chalcopyrite CdSnP2 (I-42d) | rVV10 | lattice constant a 6.002 Å | lattice constant c 11.767 Å [expt.: a = 5.9 Å]
defect chalcopyrite HgGa2S4 (I-4) | PBEsol | lattice constant a 5.512 Å | lattice constant c 10.238 Å [expt.: a = 5.507, c = 10.23 Å (defect chalcopyrite, 298 K)]
NaYTe4O10 (P42/nbc) | HSE06 | formation energy -1.60 eV per atom
spinel ZnCr2S4 (Fd-3m) | AM05 | calculated band gap 0.47 eV
CrF2 (P21/c) | SCAN | lattice constant a 3.602 Å | lattice constant b 4.624 Å | lattice constant c 5.492 Å | cell angle β 121.90 degrees [expt.: a = 3.513, b = 4.713, c = 5.565 Å (293 K, powder XRD, on the paper's own axes)]
MnSiO3 clinopyroxene | vdW-DF2 (remark: in its own antiferromagnetic order) | net magnetic moment 0.00 μB per atom
CaV2O6 (C2/m) | HSE06+D3 | formation energy -2.64 eV per atom [expt.: formation enthalpy -2329.3 kJ/mol (single crystal, 298 K)]
Cu (Fm-3m) | r2SCAN+rVV10 | elastic constant C33 212 GPa | elastic constant C44 96.7 GPa | elastic constant C66 96.7 GPa [expt.: C44 75 GPa (from elastic measurements), C66 75.2 GPa (single crystal)]